First-principles data

SiGe3 (space group Cmcm) was studied in HSEsol, where its computed band-gap energy equals 0.9 eV.
The (0001) face of GaAlO₃ (space group #148) (film 8.8 angstroms in thickness) was studied in HSE06@PBE, where its computed band-gap energy equals 5.5 eV. In the lab, GaAlO3 (alloy, R-3c) shows a band gap of 6.45 eV (film, XPS energy-loss onset).
Within vdW-DF-cx, the (112̄0) face of ferroelectric LiNbO₃ (space group #161) (film 5.1 angstroms in thickness) is found to have a computed band-gap energy of 3.5 eV. Measurements on bulk LiNbO3 (ferroelectric, R3c) find an optical gap of 3.78 eV (direct, optical absorption).
The (110) surface of Ta2NbC3 (space group I4/mmm) (8.9 Å film) was studied in DFT-PBEsol, where its computed band-gap energy equals 0.0 eV.
In2GaAlAs4 (space group Cm) was studied in HSE06@PBE, where its computed band-gap energy equals 0.9 eV.
Within revPBE, a nanosheet of Ta₃Se₄S₂ is found to have a computed band-gap energy of 0.0 eV.
The (010) face of TiNbAl₄ (space group #38) (film 5.9 angstroms in thickness) was studied in revPBE, where its computed band-gap energy equals 0.0 eV.
A nanosheet of ordered W₀.₅Mo₀.₅S₂ (space group #8) (2-layer stack) was studied in r²SCAN+rVV10, where its computed band-gap energy equals 1.3 eV. In the lab, W0.5Mo0.5S2 (alloy, P63/mmc) shows a band gap of 2.2 eV (1 layer, 300 K, scanning tunnelling spectroscopy).
The (11-20) surface of InBAs2 (space group R3m) (3.8 Å film) was studied in DFT (LDA), where its computed band-gap energy equals 1.1 eV.
Within HSE03, Cs₂PbSnI₅Br (space group #47) is found to have a computed band-gap energy of 0.9 eV.
Within DFT-PBE, alpha-quartz SiO₂ (space group #152) is found to have a computed band-gap energy of 5.7 eV. When it is measured, the band gap is 9.0 eV (quartz, approximate).
Within LAK, ordered Sn₀.₂₅Si₀.₂₅Ge₀.₅ (space group #115) is found to have a computed band-gap energy of 0.7 eV.